Calculated properties

Compound, Space group, Case, Method, Remark, Result, observed
CsInCl2, #63, +3% shear deformation between [100] and [001], PET-MAD-S 1.6 (machine-learned potential), -, total energy per atom referenced to zero strain 0.285 meV per atom; shear stress component 0.075 GPa, -
Li2NbSe2, #115, ε_biax = +2.4% in the (001) plane, LDA, -, calculated electronic band gap 0.00 eV, -
Ti3Se5Te, #156, at the lattice parameters of Hf3Se5Te, r2SCAN+D3(BJ), doubtful, electronic density of states near the Fermi level (within about 0.2 eV) 0.157 states/eV per atom, -
B1 indium nitride, -, -, MS2, -, electronic density of states near the Fermi level (within about 0.2 eV) 0.020 states/eV per atom, -
zinc-blende gallium antimonide, #216, ε_biax = +3% in the (001) plane, SCAN, without LO-TO splitting, top zone-centre optical mode 228 cm-1, "GaSb (F-43m): highest zone-centre phonon = 226 cm⁻¹ (by Raman scattering, on a bulk sample)"
ordered Ba0.5Sr0.5Hf0.5Ti0.5O3, #47, -1% axial strain in the [001] direction, MACE-MPA-0+D3(BJ) (machine-learned potential), -, total energy per atom referenced to zero strain 1.110 meV per atom; uniaxial stress (tension positive) -2.698 GPa, -
B20 CoSi, P213, +1% uniaxial strain along [001], GFN1-xTB (tight binding), -, average volume per atom 11.5 Å^3/atom, -
ordered Mg0.25Zn0.75Se, #6, -, PBEsol, -, average of the 4 shortest interatomic distances from the Se site 2.477 angstrom, -